SbF3 (space group Ama2), at 1 GPa
functional: HSE06+D3
V/N: 15.7 A^3/atom
experiment: SbF3 (Ama2) at ambient pressure: volume 16.76 Å³/atom (diffraction)

tetragonal In1 La1 N4 Sc2 (space group No. 123)
functional: PET-MAD-S 1.6 (machine-learned potential)
V/N: 13.7 A^3/atom

ScZnPO (space group P4/nmm)
functional: AM05
V/N: 14.2 A^3/atom

hexagonal C2 Si1 Ti2 V1 (space group No. 187)
functional: LDA
V/N: 11.0 A^3/atom

PtAg3 (space group P4/mmm)
functional: PET-OMat-S (machine-learned potential)
V/N: 17.1 A^3/atom

cubic Co1 Ru1 V6 (space group No. 200)
functional: r2SCAN+rVV10
V/N: 12.8 A^3/atom

orthorhombic Co1 Mn2 Ru3 Sn2 (space group No. 69)
functional: r2SCAN
V/N: 14.8 A^3/atom

epsilon-Fe
functional: HSE06
V/N: 9.6 A^3/atom
experiment: Fe (Im-3m): volume 11.70 Å³/atom (8 K, diffraction)

Nb4Au (space group I4/m)
functional: LDA
V/N: 17.1 A^3/atom

tetragonal Mg2 Sc1 Y3 (space group No. 123), +3% [100] uniaxial strain
functional: PET-OMAD-S (machine-learned potential)
V/N: 26.9 A^3/atom

rhombohedral Au1 La1 O2 (space group No. 166), under 12 GPa pressure
functional: PBEsol
V/N: 17.2 A^3/atom

rhombohedral ordered Sn<sub>0.5</sub>Ge<sub>0.125</sub>Si<sub>0.375</sub> (space group No. 160)
functional: BEEF-vdW
V/N: 28.9 A^3/atom

orthorhombic Br1 F4 I3 Rb4 (space group No. 38)
functional: r2SCAN+D3(BJ)-ATM
V/N: 29.0 A^3/atom

Ni8AgAu (space group P2/m)
functional: SevenNet-0 (machine-learned potential)
V/N: 12.4 A^3/atom

hexagonal Br2 Dy1 H1 (space group No. 194)
functional: LDA+U
V/N: 20.6 A^3/atom

GeSb2S4 (space group R-3m)
functional: r2SCAN+rVV10
V/N: 23.0 A^3/atom

rhombohedral Co1 F6 Sn1 (space group No. 148)
functional: SevenNet-0 (machine-learned potential)
V/N: 14.6 A^3/atom
experiment: volume 13.65 Å³/atom (diffraction)

orthorhombic Co1 Ti1 Zn1 (space group No. 63)
functional: HSE06
V/N: 13.2 A^3/atom

tetragonal C1 Fe1 Y2 Zn1 (space group No. 123)
functional: r2SCAN
V/N: 17.9 A^3/atom

tetragonal Al1 Mo1 V4 (space group No. 123), under 4 GPa pressure
functional: HSE06
V/N: 13.5 A^3/atom

trigonal I6 Mg1 Rb1 Sb1 (space group No. 149)
functional: PBEsol
V/N: 44.9 A^3/atom

tetragonal Cd1 Pb1 Sb4 Sn2 (space group No. 82), biaxially strained by +1.6% in the (001) plane
functional: r2SCAN+rVV10
V/N: 37.4 A^3/atom

In2Ga2AsP2Sb (space group P2)
functional: HSE06
V/N: 25.8 A^3/atom

elpasolite Cs<sub>2</sub>LiYCl<sub>6</sub> (space group No. 225)
functional: optB88-vdW
V/N: 28.4 A^3/atom
experiment: volume 28.82 Å³/atom (diffraction)

orthorhombic Al3 As1 In1 P3 (space group No. 25)
functional: r2SCAN+D3(BJ)-ATM
V/N: 22.1 A^3/atom

ullmannite-type IrSbSe
functional: r2SCAN
V/N: 20.1 A^3/atom

hexagonal S1 Te1 V1 (space group No. 187)
functional: r2SCAN+rVV10
V/N: 21.5 A^3/atom

orthorhombic Au1 I1 Rb2 (space group No. 63)
functional: r2SCAN+SOC
V/N: 43.5 A^3/atom

tetragonal Br4 Cs2 I2 Mn1 Sr1 (space group No. 139)
functional: HSE06
V/N: 40.1 A^3/atom

tetragonal Cu1 Hf1 Pd1 Si2 (space group No. 119)
functional: r2SCAN
V/N: 14.8 A^3/atom

Ta2O5 (space group Cmmm)
functional: PBEsol
V/N: 13.8 A^3/atom
experiment: Ta2O5 (Pmmm): volume 12.73 Å³/atom (diffraction)

trigonal Al2 B6 N5 P3 (space group No. 156)
functional: PET-OMat-S (machine-learned potential)
V/N: 9.4 A^3/atom